- PtPd₃Ge₂Si₂ (#6), -0.5% uniaxial strain along [100]: PBE volume per atom 15.9 Å^3/atom
- ordered Ge₀.₅Si₀.₅C (#156): LDA volume per atom 10.9 Å^3/atom
- ZrTiSi2 (Pmmm), at 6 GPa: PBEsol volume per atom 15.2 Å^3/atom
- Sn₂K₂H₅Br (#123), at 1 GPa: PBE volume per atom 21.0 Å^3/atom
- MnK₂PI (#46), +2% biaxial strain in the (100) plane: PBE (remark: not the ground state) volume per atom 35.4 Å^3/atom
- cubic antiperovskite TlTi₃N: SevenNet-l3i5 (machine-learned potential) volume per atom 15.0 Å^3/atom
- Ga2InN3 (R3): r2SCAN volume per atom 12.8 Å^3/atom
- nickel tungstate (#13), +3% uniaxial strain along [100]: PBEsol (remark: not the ground state) volume per atom 10.5 Å^3/atom [experiment: unstrained NiWO4 (P2/c): volume = 10.65 Å³/atom (diffraction)]
- NiCo₂ (#8): PET-OMat-S (machine-learned potential) volume per atom 10.8 Å^3/atom
- O3-potassium chromium disulfide: MACE-MPA-0 (machine-learned potential) volume per atom 20.5 Å^3/atom [experiment: volume = 19.99 Å³/atom (diffraction)]
- normal spinel magnesium gallate, at 3 GPa: CHGNet 0.3.0 (machine-learned potential) volume per atom 10.6 Å^3/atom
- MgK₂O₂ (#71): MACE-MPA-0 (machine-learned potential) volume per atom 18.7 Å^3/atom
- TiCe₂O₆ (#164): BLYP+U volume per atom 13.0 Å^3/atom
- Tl₂Cs₂Br₃Cl₃ (#42), -1.6% uniaxial strain along [010]: r2SCAN volume per atom 37.0 Å^3/atom
- ordered Sn₀.₅Ge₀.₅Pb₂ (#156): MACE-MPA-0 (machine-learned potential) volume per atom 37.8 Å^3/atom
- InNaS₂ (#122): PET-MAD-S 1.6 (machine-learned potential) volume per atom 26.5 Å^3/atom [experiment: InNaS2 (R-3m): volume = 20.76 Å³/atom (diffraction)]
- TaTiSiGe (#59), -1.2% biaxial strain in the (100) plane: MACE-MPA-0 (machine-learned potential) volume per atom 15.7 Å^3/atom
- CdFeSb₂S₂ (#6): LDA volume per atom 19.7 Å^3/atom
- HfWSi₂O₈ (#44), +1% biaxial strain in the (001) plane: r2SCAN volume per atom 9.9 Å^3/atom
- Pd₃IrSi₄ (#6): SevenNet-l3i5 (machine-learned potential) volume per atom 15.1 Å^3/atom
- MnCoPdNi (Pmm2): PBEsol volume per atom 12.2 Å^3/atom
- CrFeO3 (R3c), +2% biaxial strain in the (0001) plane: rigid-ion Morse (force field) volume per atom 9.9 Å^3/atom
- ordered Si₀.₅Ge₀.₅ (#194): SevenNet-l3i5 (machine-learned potential) volume per atom 18.0 Å^3/atom
- Ga2Al2SbAs3 (Amm2): BLYP+D3(BJ) volume per atom 24.5 Å^3/atom